First-principles data

We ran PBE on Ge3As4 (space group P63/m) (remark: doubtful: it includes the strain energy of another functional's geometry) and found that its E_f is 0.2 eV per atom.
When K5Sr2As3 (space group I4/mmm) is calculated with PBE+D3(BJ) (remark: doubtful: it includes the strain energy of another functional's geometry), the E_f is -0.6 eV per atom.
We ran LDA on TeMoO6 (space group Pmm2) (remark: doubtful: it includes the strain energy of another functional's geometry) and found that its E_f is -1.7 eV per atom.
When WO3 (P21/c) is measured, the formation enthalpy is -842.9 kJ/mol. We ran PBE on tetragonal WO3 (space group P4/nmm) and found that its E_f is -2.2 eV per atom.
When CuGeSTe (space group R3m) is calculated with PBEsol, the E_f is -0.1 eV per atom.
When MgZn4S3Se2 (space group R3m) is calculated with rSCAN (remark: doubtful: it includes the strain energy of another functional's geometry), the E_f is -1.0 eV per atom.
We ran LDA on H4AlNF4 (space group I4/mcm) and found that its E_f is -2.3 eV per atom.
When ordered Hf0.6Ti0.4N (space group I4/mmm) is calculated with PET-OMat-S (machine-learned potential), the E_f is -1.8 eV per atom.
When Zn2Pb (space group Fd-3m) is calculated with PBE, the E_f is 0.1 eV per atom.
When GeZr3O8 (space group C222) is calculated with MACE-MPA-0+D3(BJ) (machine-learned potential), the E_f is -3.1 eV per atom.
When Hf4GaN3 (space group P63/mmc) is calculated with PET-OMat-S (machine-learned potential), the E_f is -1.5 eV per atom.
We ran PBE on rock-salt GeC (space group Fm-3m) and found that its E_f is 1.2 eV per atom.
When ScCdInC2 (space group P-4m2) is calculated with PBEsol, the E_f is 0.8 eV per atom.
Experiment gives ZrO2 (phase not stated) a formation enthalpy of -1100.6 kJ/mol (298 K). We ran LDA on ZrO2 (space group Pnma) (remark: doubtful: it includes the strain energy of another functional's geometry) and found that its E_f is -3.6 eV per atom.
We ran SevenNet-l3i5+D3(BJ) (machine-learned potential) on B2NP (space group P-6m2) (remark: doubtful: it relaxed to a cell whose proportions differ from the given one's by over 8%) and found that its E_f is 0.1 eV per atom.
When InBPSb (space group Pmm2) is calculated with PBE, the E_f is 0.2 eV per atom.